rhombohedral NiPdSi4 (R-3m, no. 166) by OFR2 → N(E) within ~0.2 eV of E_F 0.332 states/eV per atom
rhombohedral GdO2Sc (R-3m, no. 166), external pressure of 4 GPa by MACE-MPA-0 (machine-learned potential) → lowest q = 0 optical phonon frequency ν_opt (minus sign if imaginary) 122.8 cm^-1
rhombohedral Ba2MgPd (R3m, no. 160) by DFT (r2SCAN) → ρλ figure of merit for basal-plane transport 43.66 10⁻¹⁶ Ω m², ρ_0 × λ (∥ c) 36.86 10⁻¹⁶ Ω m²
rhombohedral CInSc2 (R-3m, no. 166) by TM → N(E) within ~0.2 eV of E_F 0.448 states/eV per atom, average v_F 3.716 10⁵ m/s
CdZnSSe (P3m1), -1.6% biaxial strain in the (0001) plane by PET-MAD-S 1.6 (machine-learned potential) → ΔE vs. the undeformed cell 4.078 meV per atom, mean in-plane normal stress in the tension-positive convention -1.722 GPa
tetragonal H2NNa (P-421m, no. 113), -1% isotropic strain within the (001) plane by DD-RSH-CAM → theoretical electronic band gap 6.1 eV
orthorhombic CuO3Si (Pmma, no. 51), -1.5% uniaxial deformation along [010] by r²SCAN+D3(BJ) (remark: not the ground state) → largest local magnetic moment (spin contribution) 0.721 μB, ΔE vs. the undeformed cell 2.924 meV per atom, uniaxial stress (+ tensile, − compressive) -5.559 GPa
orthorhombic NWZr (Imma, no. 74) by hybrid DFT (HSE06) → N(E) within ~0.2 eV of E_F 0.320 states/eV per atom
rhombohedral BaLa2Ru (R3m, no. 160) by DFT (PBEsol) → volume per atom 36 Å3/atom
tetragonal CdGa2Hf (P4/mmm, no. 123) by DFT (LDA) → volume per atom 17 Å3/atom
monoclinic MoO2Sn (C2/m, no. 12) by LDA+U → N(E) within ~0.4 eV of E_F 0.233 states/eV per atom, largest local magnetic moment (spin contribution) 2.476 μB
LiGaSSe (I212121) by DFT (r2SCAN) → ρ_calc 3.612 g cm⁻³, average nearest-neighbour interatomic distance 2.360 Å, unit cell dimension a 5.657 Å, unit-cell edge length b 5.787 Å, c-axis lattice parameter 10.54 Å, Li-site bond length averaged over the 4 nearest neighbours 2.489 Å
hexagonal Al3Cu2Y (P6/mmm, no. 191) by DFT (PBEsol) → lowest q = 0 optical phonon frequency ν_opt (minus sign if imaginary) 123.1 cm^-1, ab-plane electron-phonon resistivity at 300 K 17.73 μΩ-cm, phonon-induced electrical resistivity in the c direction at 300 K 16.37 μΩ-cm, electron-phonon interaction constant lambda 0.312, electron mean free path (EMFP) at 300 K 12.01 nm
AlGa2PAs2 (I-4m2), +1% uniaxial strain along [100] by TPSSh → theoretical electronic band gap 2.0 eV
rhombohedral Cr3MoNb2 (R-3m, no. 166), +0.5% isotropic strain within the (0001) plane by PET-OMat-S (machine-learned potential) → lowest q = 0 optical phonon frequency ν_opt (minus sign if imaginary) 152.5 cm^-1
MgHfRh4Zn2 (P4/mmm) by MACE-MPA-0 (machine-learned potential) → elastic tensor component C44 90.58 GPa, ν_H 0.308, speed of sound (longitudinal, polycrystalline) 4.939 km s⁻¹, polycrystalline transverse sound velocity 2.601 km s⁻¹, elastic-constant Debye temperature T_D 351.6 K
BiBr3 (C2/m), +1% biaxial strain in the (001) plane by r²SCAN+rVV10 → volume per atom 36 Å3/atom; vs observed: unstrained BiBr3 (C2/m): volume = 36.37 Å³/atom (diffraction)
half-Heusler LiZnAs (F-43m) by hybrid DFT (HSE06) → theoretical electronic band gap 1.6 eV; vs observed: band gap = 1.51 eV
rhombohedral PtS6SnTi (R3, no. 146), +2.4% isotropic strain within the (0001) plane by r²SCAN+D3(BJ) (remark: doubtful: the cells may differ in a second way, such as a distortion that only some of them made, so their differences needn't come from the stated change; without LO-TO splitting) → ω_max(Γ) 323 cm^-1
rhombohedral CuF6Mo (R-3, no. 148) by DFT (r2SCAN) → magnetization M 0.1 Bohr magnetons per atom
tetragonal CaPPt3 (P4mm, no. 99) by hybrid DFT (HSE06) → N(E) within ~0.2 eV of E_F 0.386 states/eV per atom, G_VRH 61.40 GPa, Young's modulus E in the Hill approximation 162.4 GPa, elastic tensor component C11 205.7 GPa, elastic tensor component C12 101.7 GPa, elastic tensor component C13 127.8 GPa
Al4NSb3 (I-42m) by DFT (PBEsol) → volume per atom 23 Å3/atom
orthorhombic Hf3InTi2 (Cmmm, no. 65) by DFT (PBEsol) → lowest q = 0 optical phonon frequency ν_opt (minus sign if imaginary) 97.63 cm^-1
orthorhombic BaH4Pt (Immm, no. 71) by DFT (PBEsol) (remark: without LO-TO splitting) → ω_max(Γ) 2081 cm^-1
tetragonal Mn3Nb2V (P4/mmm, no. 123), +2% isotropic strain within the (110) plane by hybrid DFT (HSE06) → lowest q = 0 optical phonon frequency ν_opt (minus sign if imaginary) 108.9 cm^-1
orthorhombic ordered Mg0.25Zn0.75F2 (Immm, no. 71) by SevenNet-l3i5+D3(BJ) (machine-learned potential) → lowest q = 0 optical phonon frequency ν_opt (minus sign if imaginary) 54.56 cm^-1
sulvanite-type Cu3Te4V by vdW-DF → volume per atom 28 Å3/atom
monoclinic Cd2HgSeTe2 (Cm, no. 8), +1.12% shear deformation between [001] and [010] by DSH → theoretical E_g (direct) 1.033 eV
trigonal As3GaIn5P3 (P3m1, no. 156) by PET-MAD-S 1.6 (machine-learned potential) → elastic tensor component C44 26.08 GPa, ν_H 0.293, empirical Vickers hardness estimate 4.409 GPa, speed of sound (longitudinal, polycrystalline) 4.429 km s⁻¹, polycrystalline transverse sound velocity 2.395 km s⁻¹, elastic-constant Debye temperature T_D 268.1 K
monoclinic ordered MoSSe0.5Te0.5 (Cm, no. 8), (100)-plane biaxial strain: +2%, cell clamped out of plane by r²SCAN+D3(BJ) → average nearest-neighbour interatomic distance 2.494 Å, minimum first-shell coordination distance d_min of S 2.427 Å, first-shell S bond distance (max.) 2.438 Å
orthorhombic BaCdSr2Te4 (Cmmm, no. 65) by LC-ωPBE → theoretical electronic band gap 6.2 eV
PbGeO4 (P21/c) by DFT (PBEsol) → volume per atom 11 Å3/atom